Cs2AgAs (Cmcm), neutral As vacancy (V_As), 32-site supercell by HSE06 -> calculated largest energy gap near the Fermi level 1.218 eV, calculated energy gap between occupied and unoccupied states 0.000 eV
Bi4As2S3 (P-3m1), Te replacing As (Te_As), 1 out of 8 by LDA -> calculated largest energy gap near the Fermi level 0.374 eV, calculated energy gap between occupied and unoccupied states 0.000 eV
SnGa4S7 (Pc) by LDA -> calculated largest energy gap near the Fermi level 2.131 eV, calculated energy gap between occupied and unoccupied states 2.131 eV; vs lab value: band gap = 3.1 eV
Ba3Y2MoO9 (P-3m1), neutral O vacancy (6-fold site), 30-atom cell by r2SCAN+rVV10 -> calculated largest energy gap near the Fermi level 1.610 eV, calculated energy gap between occupied and unoccupied states 0.000 eV
orthorhombic dibarium silicate, vanadium replacing Si, 1 out of 4 by AK13 -> calculated largest energy gap near the Fermi level 3.145 eV, calculated energy gap between occupied and unoccupied states 0.698 eV
tetradymite (Bi2Te2S) (R-3m), Gd replacing Bi (Gd_Bi), 1 out of 14 by HISS -> calculated largest energy gap near the Fermi level 0.979 eV, calculated energy gap between occupied and unoccupied states 0.979 eV, net spin magnetization integrated over the cell 7 μ_B, max. atomic spin moment m_s 6.998 μ_B; vs lab value: undoped Bi2Te2S (R-3m): band gap = 0.22 eV (polycrystal, from the Seebeck coefficient against temperature)
SrLuCuSe3 (Cmcm), Zr replacing Lu (Zr_Lu), 1 out of 6 by optB88-vdW (remark: doubtful: the moment doesn't fit the electron count, so bands are partly filled on this k-mesh) -> calculated largest energy gap near the Fermi level 0.739 eV, calculated energy gap between occupied and unoccupied states 0.000 eV
Sn3S2Se4, neutral Se-on-Sn antisite defect (Se_Sn) (next to 4 S and 2 Se) in a sheet, 27-site supercell by LDA -> calculated largest energy gap near the Fermi level 0.914 eV, calculated energy gap between occupied and unoccupied states 0.914 eV
LiFeW2O8 (C2/c), neutral W vacancy, 48-atom cell by HSE06 (remark: not the ground state) -> calculated largest energy gap near the Fermi level 1.443 eV, calculated energy gap between occupied and unoccupied states 1.443 eV, net spin magnetization integrated over the cell 14 μ_B, max. atomic spin moment m_s 3.379 μ_B
SrTiP2O8 (C2/c), Ge replacing P (Ge_P), 1 out of 8 by revPBE0 (remark: doubtful) -> calculated largest energy gap near the Fermi level 3.048 eV; vs lab value: undoped SrTiP2O8 (phase not stated): optical gap = 3.6 eV (UV absorption edge, UV-Vis absorption)
silver(I) phosphate (Ag3PO4) (P-1), Si replacing P (Si_P), 1 out of 4 by HSE06 -> calculated largest energy gap near the Fermi level 1.629 eV, calculated energy gap between occupied and unoccupied states 0.000 eV
RbNaPtAs2 (C2/c), neutral Na vacancy, 30-atom cell by HLE16 -> calculated largest energy gap near the Fermi level 1.209 eV, calculated energy gap between occupied and unoccupied states 0.000 eV
Y2ScAlO6 (R-3) by MGGAC -> calculated largest energy gap near the Fermi level 5.308 eV, calculated energy gap between occupied and unoccupied states 5.308 eV
Ga2B5P6Sb (R3m), neutral P vacancy (V_P) (site 6 of 6), 42-site supercell by HSE06 -> calculated largest energy gap near the Fermi level 0.309 eV, calculated energy gap between occupied and unoccupied states 0.000 eV
Sn2Pt2S7Te (Cm), neutral Sn-on-Pt antisite defect (Sn_Pt), 24-site supercell by B3LYP -> calculated largest energy gap near the Fermi level 1.623 eV, calculated energy gap between occupied and unoccupied states 1.623 eV
copper(II) metasilicate (CuSiO3) (Pmma) by SCAN0 (remark: not the ground state; doubtful) -> calculated largest energy gap near the Fermi level 5.671 eV; vs lab value: CuSiO3 (dehydrated dioptase, R-3): band gap = 3.52 eV (powder, 300 K, UV-VIS reflectance)